crystal	symmetry	system	theory	V/N [Å³/atom]	measured
Mg3ZnO4	No. 221	-1% (001) biaxial strain	DFT (PBEsol)	9.3	-
NaNCO	R3m	-	LAK	13.3	volume = 13.93 Å³/atom (diffraction)
Ag	-	-	DFT (PBE)	17.9	volume = 17.05 Å³/atom (293 K, diffraction)
hexagonal La2O2S	P-3m1	at 2 GPa	DFT (PBE)	19.7	La2O2S (P-3m1) at ambient pressure: volume = 19.70 Å³/atom (diffraction)
3C-SiC	F-43m	+2% uniaxial strain along [001]	PET-OMAD-S (machine-learned potential)	10.4	unstrained SiC (F-43m): volume = 10.35 Å³/atom (diffraction)
B1 ZnO	-	-	optB88-vdW	10.0	ZnO (P63mc): volume = 11.90 Å³/atom (293 K, diffraction)
Ti2AlN	P63/mmc	at 5 GPa	PW91	12.9	-
LaAg	R-3m	-	PET-OMAD-S (machine-learned potential)	26.7	LaAg (Pm-3m): volume = 26.58 Å³/atom (diffraction)
β-LiAl	No. 227	at p = 10 GPa	DFT (PBEsol)	13.6	-
RuMo3N4	No. 187	-	r2SCAN meta-GGA	10.1	-
MgZnO2	No. 123	-	DFT-LDA	9.4	-
GaAs	-	uniaxial [110] strain of +2.4%	GFN1-xTB (tight binding)	24.3	unstrained GaAs (F-43m): volume = 22.59 Å³/atom (diffraction)
MoB	No. 187	-	DFT (PBEsol)	11.2	MoB (I41/amd): volume = 10.23 Å³/atom (diffraction)
fluorite-type PtAl2	Fm-3m	-	EAM (force field)	16.9	volume = 17.20 Å³/atom (diffraction)
antifluorite Mg2Sn	Fm-3m	-	DFT (PBEsol)	25.6	volume = 25.73 Å³/atom (diffraction)
BaAlGeH	No. 156	at p = 2 GPa	DFT (PBEsol)	19.9	BaAlGeH (P3m1) at ambient pressure: volume = 21.32 Å³/atom (300 K, diffraction)